Within GAM, the (101) surface of V₈Pt (I4/mmm) (t_film = 5.7 Å) (remark: doubtful: it includes the strain energy of another functional's geometry) is found to have a specific surface energy of 3.3 J/m^2.
Within hybrid DFT (HSE06), the (010) surface of Fe2Pt2PdNi (Cm) (5.7 Å film) is found to have a density of states within about 0.2 eV of the Fermi energy of 0.272 states/eV per atom, an electron spin polarization in an energy window around E_F of -39.04 % and a maximum local spin moment of 3.574 μB.
Within DFT (PBEsol), the Au_Mn defect in HMnNiO₃ (Cmc2₁) (1 in every 4 substituted) is found to have a total spin moment per cell of 4 μB and a maximum local spin moment of 3.190 μB.
LiMgLa₂Au₄Zn₄ (C2/m) was studied in DFT (r2SCAN), where its mean atomic volume equals 20 Å³ per atom.
Within hybrid DFT (HSE06), the (0001) surface of VRh₃ (P6₃/mmc) (t_film = 10.7 Å) is found to have an electron work function of 5.0 eV.
Within DFT (r2SCAN), the (110) surface of CrPd₄ (I4/m) (t_film = 8.6 Å) (remark: not the ground state) is found to have a specific surface energy of 1.8 J/m^2.
A neutral Ru-on-In antisite in Nb2Ru3In (P4/mmm) (24-atom cell) was studied in rev-vdW-DF2, where its density of states within about 0.4 eV of the Fermi energy equals 0.900 states/eV per atom.
Within DFT (r2SCAN), the neutral Mg_La defect in Ca₂Mg₃La (P4/mmm) (72 atoms/cell) is found to have a density of states within about 0.4 eV of the Fermi energy of 0.862 states/eV per atom.
P substituting for S in a sheet of CoTeS (1 in 12) was studied in DFT (r2SCAN) (remark: doubtful), where its electron work function equals 4.6 eV.
The neutral Va_In defect (site 2 of 2) in Pd₁₂In₃Sb (P4/mmm) (32-atom host supercell, chemical potentials taken from the elemental phases) was studied in DFT (PBEsol), where its E_f equals 3.6 eV.
The (100) surface of ScRhAu₂ (I-4m2) (t_film = 6.1 Å) was studied in hybrid DFT (HSE06), where its electron work function equals 4.1 eV.
Within hybrid DFT (HSE06), the (10-10) surface of manganese(II) selenide (P6₃mc) (t_film = 10.8 Å) (remark: not the ground state) is found to have a computed band gap of 2.0 eV. In the lab, MnSe (P63mc) shows a band gap of 3.5 eV (nanostructure, optical gap).
Within DFT (r2SCAN), Mn substituting for Ta in TaNb2MoC2 (P3m1) (1 in 4) is found to have an a of 3.097 angstrom, a lattice constant c of 9.714 angstrom, a mean distance between the dopant and its 3 nearest neighbours of 2.129 angstrom and a ΔV/V (per-atom volumes) of -1.217 %.
The Mn_Ir defect in Ti₃IrO (Cmcm) (1 in every 6 substituted) was studied in hybrid DFT (HSE06), where its substitution energy E_sub equals 3.1 eV.
Within rev-vdW-DF2, the (001) surface of YScN₂ (I4₁/amd) (t_film = 11.6 Å) is found to have an ionisation energy of 3.5 eV.
The (101) surface of Sc₃Ru₂Co (P4/mmm) (t_film = 11.9 Å) was studied in DFT (r2SCAN), where its specific surface energy equals 2.3 J/m^2.
Within hybrid DFT (HSE06), a thin film exposing the (100) face of Ca₂Ir₂In (around 10 Å in thickness, indices relative to the ordered structure's axes, outermost Ca exchanged for Sr) is found to have a computed band gap of 0.0 eV.
ordered BaSn₀.₅Si₀.₅S₃ (C2) was studied in DFT (r2SCAN), where its CBM effective mass equals 0.72 m0.
Within hybrid DFT (HSE06), the neutral Heᵢ defect in NaLuRuH₆ (F-43m) (36 atoms/cell) is found to have a computed largest energy gap near the Fermi level of 4.011 eV and a computed gap between the highest occupied and lowest unoccupied levels of 4.011 eV.
The (10-10) surface of hexagonal GdPdAl (t_film = 12.4 Å) was studied in hybrid DFT (HSE06), where its magnetic moment per atom equals 2.5 μB/atom.
The (100) surface of KMoPO₅Cl (P4/nmm) (t_film = 9.7 Å) was studied in DFT (r2SCAN), where its specific surface energy equals 0.5 J/m^2.
Within DFT (PBEsol), Ni₁₀PbSiAs₂ (I4/mmm) is found to have a computed band gap of 0.0 eV.
The (010) surface of Fe₉Ge (C2/m) (t_film = 4.0 Å) was studied in DFT (r2SCAN), where its specific surface energy equals 2.3 J/m^2.
Within MS-PBEl, the Tl_Al defect (site 3 of 5) in ordered LaGa₀.₅Al₃.₅ (P-4m2) (with 14.3% thallium) is found to have a density of states within about 0.4 eV of the Fermi energy of 0.504 states/eV per atom.